tetragonal FeAl2O4 (#141) by r2SCAN -> cell volume per atom 9.6 Å³ per atom [lab value: FeAl2O4 (Fd-3m): volume = 9.69 Å³/atom (diffraction)]
VIr3 (I4/mmm) by PBE -> cell volume per atom 14.1 Å³ per atom [lab value: VIr3 (Pm-3m): volume = 13.85 Å³/atom (diffraction)]
tetragonal RbPb (#142) by r2SCAN+rVV10 -> cell volume per atom 42.5 Å³ per atom [lab value: volume = 42.93 Å³/atom (295 K, diffraction)]
WAs2Te2 (P3m1) by r2SCAN+D4 -> cell volume per atom 26.2 Å³ per atom
hexagonal Sr3LaCo3O9 (#187) by r2SCAN+U -> cell volume per atom 13.3 Å³ per atom
NiHfF6 (R-3) by r2SCAN+U -> cell volume per atom 14.1 Å³ per atom
Ti2Re4Fe7 (R-3m) by LDA -> cell volume per atom 11.9 Å³ per atom
tetragonal Ca5Sn3H (#140) by r2SCAN+rVV10 -> cell volume per atom 27.3 Å³ per atom
triclinic W2NCl8 (#2) by r2SCAN+U+rVV10 -> cell volume per atom 24.4 Å³ per atom
cubic ScPdB (#216) by r2SCAN -> cell volume per atom 14.7 Å³ per atom
cubic Li4BaSr (#216) by r2SCAN -> cell volume per atom 34.4 Å³ per atom
BaGaGe (P-6m2) by r2SCAN -> cell volume per atom 27.7 Å³ per atom
trigonal ZrNb2Te6 (#162) by r2SCAN+D4 -> cell volume per atom 28.6 Å³ per atom
rhombohedral Th2Fe8Co9 (#166) by r2SCAN -> cell volume per atom 13.5 Å³ per atom
tetragonal La2MgO4 (#139) by r2SCAN -> cell volume per atom 14.7 Å³ per atom
orthorhombic BaMgSnS4 (#40) by r2SCAN+rVV10 -> cell volume per atom 27.4 Å³ per atom
trigonal NaCo2S2 (#164) by r2SCAN -> cell volume per atom 16.8 Å³ per atom
B2 NaCl (Pm-3m) by r2SCAN0 -> cell volume per atom 20.6 Å³ per atom [lab value: NaCl (Fm-3m): volume = 22.19 Å³/atom (diffraction)]
orthorhombic TaOs2 (#62) by PBE -> cell volume per atom 15.6 Å³ per atom
orthorhombic Rb4Cr2I7Br2 (#35) by r2SCAN+U -> cell volume per atom 44.7 Å³ per atom
monoclinic LiMoF4 (#12) by r2SCAN -> cell volume per atom 12.3 Å³ per atom
tetragonal Li6PdBr6Cl2 (#139) by r2SCAN -> cell volume per atom 21.3 Å³ per atom
double perovskite Sr2MgOsO6 by HSE06 -> cell volume per atom 12.2 Å³ per atom
rhombohedral La2BiI (#166) by r2SCAN -> cell volume per atom 41.4 Å³ per atom
tetragonal K2AlF5 (#123) by HSE06 -> cell volume per atom 16.6 Å³ per atom [lab value: volume = 16.45 Å³/atom (diffraction)]
K2NiAs2 (Immm) by PBE -> cell volume per atom 27.5 Å³ per atom [lab value: K2NiAs2 (Cmcm): volume = 26.32 Å³/atom (diffraction)]
monoclinic LiMn2ScSe4 (#14) by r2SCAN+rVV10 -> cell volume per atom 19.9 Å³ per atom
KYS2 (R-3m) by HSE06 -> cell volume per atom 25.9 Å³ per atom [lab value: volume = 25.54 Å³/atom (293 K, diffraction)]
Zr2TiI6 (R-3m) by r2SCAN+rVV10 -> cell volume per atom 31.3 Å³ per atom
rhombohedral Yb3Au4 (#148) by r2SCAN -> cell volume per atom 22.4 Å³ per atom
hexagonal Ce2HfB6C3 (#191) by r2SCAN -> cell volume per atom 10.9 Å³ per atom
orthorhombic ScPtSn (#62) by r2SCAN -> cell volume per atom 19.9 Å³ per atom [lab value: ScPtSn (P-62c): volume = 19.13 Å³/atom (diffraction)]